CuFeS2 (copper iron sulfide) (space group Pmc21, no. 26) by r2SCAN meta-GGA → atomic volume 18.0 Å^3/atom [expt.: CuFeS2 (I-42d): volume = 18.22 Å³/atom (diffraction)]
BaPbAlTaO6 (space group F-43m, no. 216) by DD-r²SCANH with spin-orbit coupling → energy by which the lowest direct gap exceeds the band gap with the DD-r2SCANH functional 0.28 eV
Mg2AlO2(BO3) (space group Pbam, no. 55), ion: Mn2+ by r²SCAN+U, scaled to measurement → r²SCAN+U emission energy Eem of Mn²⁺ 1.55 eV
Th2C (space group R-3m, no. 166) by r²SCAN+rVV10 → net magnetization 0.05 μB/atom